Crystal  Space group  Case  experiment  Theory  Remark  CBM depth below vacuum [eV]
GeSi5  P3m1  (11-20) facet, 3.9 Å thick hydrogen-passivated film  -  optB88-vdW  -  3.12
arsenious sulfide  -  v_S× (site 1 of 6) in a sheet, calculated in a cell of 20 atoms  -  vdW-DF-cx  -  3.52
magnesium telluride  -  film with its surfaces parallel to the (10-10) planes, ca. 7 Å thick, outermost tellurium exchanged for selenium  -  GGA-PBE  -  4.05
Ga2AsP  Cm  (010) facet, film thickness 17.6 Å  -  DFT-LDA  -  4.13
diamond-cubic germanium  Fd-3m  (001) facet, 7.2 Å thick hydrogen-passivated film  -  GGA-PBE  -  3.60
In2AlP3  Imm2  (010) surface, 12.2 Å film  -  PBE+D3(BJ)  -  3.87
demicheleite-(I) (bismuth thioiodide)  -  (010) facet, film thickness 6.3 Å  BiSI (Pnma): electron affinity = 4.3 eV (film, nanostructure, UPS ionisation energy minus optical gap)  r2SCAN meta-GGA  -  4.02
aluminium antimonide  -  film with its surfaces parallel to the (110) planes, ca. 13 Å thick  -  GGA-PBEsol  -  4.29
diamond cubic elemental silicon  Fd-3m  (110) facet, 9.6 Å thick hydrogen-passivated film  -  SCAN  -  3.59
WSeTe  P-3m1  ultrathin sheet, 3L  -  DFT-LDA  doubtful  3.70
HfTiO4  P2/c  (001) surface, 7.6 Å film  -  HSE06 hybrid DFT  -  3.23
3R-tungsten(IV) sulfide  -  ultrathin sheet, layer number N = 1  -  r2SCAN+D3(BJ)  -  3.96
β-trigermanium tetranitride  -  (0001) facet, film thickness 4.6 Å  -  PBE0@PBE  -  5.10
zirconium(IV) molybdate  P-3m1  ultrathin sheet, 2L  -  PBE0@PBE  -  4.70
SnSSe  C2/m  sheet, 2 layers  -  RPBE+D3  -  5.12
W2SSe3  P21/m  ultrathin sheet, 2L  -  HSE06@PBE  -  3.62